First-principles data

Formula & Symmetry & System & Method & Remark & Result & experiment \\
\hline
H₅P₂O₂Cl₅ & P1, #1 & - & r2SCAN+D3 & - & net magnetization 0.00 μ_B/atom & - \\
BiRbClF₆ & Cm, #8 & - & r²SCAN & - & net magnetization 0.00 μ_B/atom & - \\
PbKRbO₃ & C2/c, #15 & - & r²SCAN & the crystal is unstable & O₂ release energy 1.95 eV per molecule & - \\
TiSi₂O₆ & C2/c, #15 & - & r²SCAN & - & V/N 11.6 Å3/atom & - \\
Co₂Mg₄SiO₈ & I4/mmm, #139 & - & r2SCAN+U & - & net magnetization 0.00 μ_B/atom & - \\
Ti2Ga2Al3Ge & C222 & - & r²SCAN & - & V/N 15.5 Å3/atom & - \\
LaClF₂ & Cmcm, #63 & - & r²SCAN & - & density 4.73 g/cm3; E_coh per atom 5.68 eV atom⁻¹ & - \\
CrSeO₄F & C2/c, #15 & - & r2SCAN+U & - & V/N 12.4 Å3/atom & - \\
TlCdCl3 & Pnma & - & GGA-PBE & - & net magnetization 0.00 μ_B/atom & - \\
Co9Ga8Ge2 & R-3m & - & r²SCAN & - & net magnetization 0.12 μ_B/atom & - \\
MgHfO3 & R-3 & - & PBE0 & - & formation energy from the elements -3.26 eV atom⁻¹ & - \\
beryllium polyphosphate & P4₃2₁2, #96 & - & PBE0 & - & calculated bandgap 8.70 eV & - \\
PbCsSb & P4̄m2, #115 & - & HSE06 & - & calculated direct gap Eg^dir 0.88 eV & - \\
CrScN₂ & C2/c, #15 & - & r2SCAN+rVV10 & - & formation energy from the elements -1.58 eV atom⁻¹ & - \\
Os2NbIn & Fm-3m & - & HSE06 & - & calculated bandgap 0.00 eV & - \\
thallium cadmium trifluoride & R3̄c, #167 & - & HSE06 & - & calculated direct gap Eg^dir 5.22 eV; density 7.12 g/cm3 & TlCdF3 (perovskite (cubic), Pm-3m): density = 7.309 g/cm³ (298 K, X-ray) \\
AlCu₂ScLi₂ & P3m1, #156 & no spin & GGA-PBE & - & density 3.74 g/cm3; E_coh per atom 3.22 eV atom⁻¹; electronic DOS g(EF) 0.48 per eV per atom & - \\
NiCrP₄ & P2₁2₁2, #18 & no spin & r²SCAN & - & formation energy from the elements -0.28 eV atom⁻¹ & - \\
SrAg₂C₄N₄ & I4/mmm, #139 & - & r²SCAN & - & net magnetization 0.00 μ_B/atom & - \\
AuCsO₂ & Cmcm, #63 & - & an optimally tuned hybrid (PBE-based, with a spin-orbit correction) & - & calculated direct–fundamental bandgap difference (optimally tuned hybrid functional) 0.36 eV & - \\
RbCsGeF₆ & P312, #149 & - & HSE06 & - & net magnetization 0.00 μ_B/atom & - \\
MoFeO₄Br & Imm2, #44 & - & r2SCAN+U & - & formation energy from the elements -1.61 eV atom⁻¹ & - \\
CuRbF₄ & P4/mbm, #127 & - & r²SCAN & - & V/N 14.4 Å3/atom & - \\
15R-carborundum & R3m, #160 & - & GGA-PBE & - & V/N 10.5 Å3/atom & SiC (P3m1): volume = 10.34 Å³/atom (diffraction) \\
OsYCl & P4/nmm, #129 & no spin & GGA-PBE & - & density 7.36 g/cm3; E_coh per atom 5.58 eV atom⁻¹; electronic DOS g(EF) 1.01 per eV per atom & - \\
CoMnO₅P & C2/c, #15 & - & r²SCAN & - & calculated bandgap 1.02 eV & - \\
Pd₅Mg₃O₁₂ & Immm, #71 & - & r²SCAN & - & V/N 10.9 Å3/atom & - \\
TiMnZnO₄ & Imma, #74 & - & r2SCAN+U & - & formation energy from the elements -2.46 eV atom⁻¹ & - \\
FeB₂O₄ & R3̄, #148 & - & r2SCAN+U & - & maximum on-site magnetic moment 3.34 Bohr magnetons; magnetisation μ0M 0.00 T; energy advantage of parallel spin alignment over the best alternative arrangement -11 meV per magnetic atom & - \\
Cu₂Cs₃Br₂Cl₃ & R32, #155 & - & r2SCAN+rVV10 & - & formation energy from the elements -1.49 eV atom⁻¹ & - \\
CoSr₂Si₂O₇ & P4₂/mnm, #136 & - & r2SCAN+U & - & V/N 13.9 Å3/atom & - \\
AlRu₂Sc₆ & Immm, #71 & - & r²SCAN & - & V/N 20.7 Å3/atom & - \\